Calculated properties

Within DD-r2SCANH+SOC, CdZn3TeSSe2 (Amm2) is found to have a calculated band gap of 1.19 eV. Within PBEsol, HgMgS₂ (P-4m2) is found to have a calculated band gap of 1.08 eV. Within AM05, NiAs-type MgSe is found to have a calculated band gap of 2.35 eV. In the lab, MgSe (zinc blende, F-43m) shows a band gap of 4.05 eV (300 K). Within HSE06, Ca₂K₂I₅Br (P1) is found to have a calculated band gap of 5.10 eV. Within HSE12s, wurtzite CdO is found to have a calculated band gap of 1.41 eV. In the lab, CdO (Fm-3m) shows an optical gap of 2.3 eV (undoped). AgCsTe (P4/nmm) was studied in HSE06, where its calculated band gap equals 1.72 eV. Within LDA (VWN), SnCuIn (F-43m) is found to have a calculated band gap of 0.00 eV. Within DD-r2SCANH, Li2TlSbBr6 (R-3) is found to have a calculated band gap of 4.04 eV. Within HISS+SOC, ThLaN₂I (P2₁/m) (under 1 GPa pressure) is found to have a calculated band gap of 3.26 eV. Within HSE06, AlTlZnSeTe₃ (P1) is found to have a calculated band gap of 1.06 eV. Within HSE06, Ga₂In₄N₅As (P3m1) is found to have a calculated band gap of 0.00 eV. Zn4O3S (I-42m) (at 4 GPa) was studied in DD-r2SCANH, where its calculated band gap equals 3.06 eV. In₃AgP₂Te₂ (P-4m2) was studied in LDA, where its calculated band gap equals 0.00 eV. Ga₆P₃Sb₂As (Cm) was studied in r2SCAN+rVV10, where its calculated band gap equals 0.65 eV. SnAgSc₂ (Fm-3m) was studied in HSE06, where its calculated band gap equals 0.00 eV. Within B1WC, AlGa₇Se₈ (P3m1) is found to have a calculated band gap of 1.84 eV. AlGa₂In₂Sb₅ (Imm2) was studied in r2SCAN, where its calculated band gap equals 0.44 eV. B2 CuPd (under 16 GPa pressure) was studied in LDA, where its calculated band gap equals 0.00 eV. Measurements on CuPd (Pm-3m) at ambient pressure find a band gap of 0 eV (metallic, no gap). ZnBeCaTe₃ (P3m1) was studied in HSE12s, where its calculated band gap equals 2.32 eV. Within r2SCAN+D3(BJ)-ATM, Cs3TlCl4 (I4/mmm) is found to have a calculated band gap of 4.39 eV. Within HSE06, PbLi₂GeS₄ (I-42m) (+2.4% strain along [001], no Poisson relaxation) is found to have a calculated band gap of 3.00 eV. As measured, unstrained PbLi2GeS4 (I-42m) has a band gap of 2.41 eV. Within HSE06, WSc₆O₁₂ (R-3) (using the Ti₆WO₁₂ cell parameters) is found to have a calculated band gap of 4.66 eV. Ti₂Lu₂O₇ (C2/m) was studied in optB88-vdW, where its calculated band gap equals 3.60 eV. Ga₃InP₂Sb₂ (P-4m2) was studied in HSE12, where its calculated band gap equals 0.92 eV. Within HSE06, Al₅P₂As₂Sb (I-4m2) (using the Ga₅P₂As₂Sb cell parameters) is found to have a calculated band gap of 1.51 eV. 1T-SnSe₂ was studied in HSEsol, where its calculated band gap equals 1.22 eV. When it is measured, the band gap is 1.0 eV. NbSiAs (P4/nmm) ((110)-plane biaxial strain: -2%) was studied in HSE03, where its calculated band gap equals 0.00 eV. When unstrained NbSiAs (P4/nmm) is measured, the band gap is 0 eV (a metal, no gap). Within HISS, AlZnPtRu (F-43m) is found to have a calculated band gap of 0.00 eV. Within r2SCAN, ZnNiPtMg (I-4m2) is found to have a calculated band gap of 0.00 eV. Within HSE06, CsK4CuO2S (P4/mmm) is found to have a calculated band gap of 2.66 eV. Within GW (G0W0@r2SCAN), ZnIn4P4S (R3m) is found to have a calculated band gap of 1.37 eV. Within DD-r2SCANH, InSrNaF₆ (P312) (using the NaSrGaF₆ cell parameters) is found to have a calculated band gap of 11.74 eV.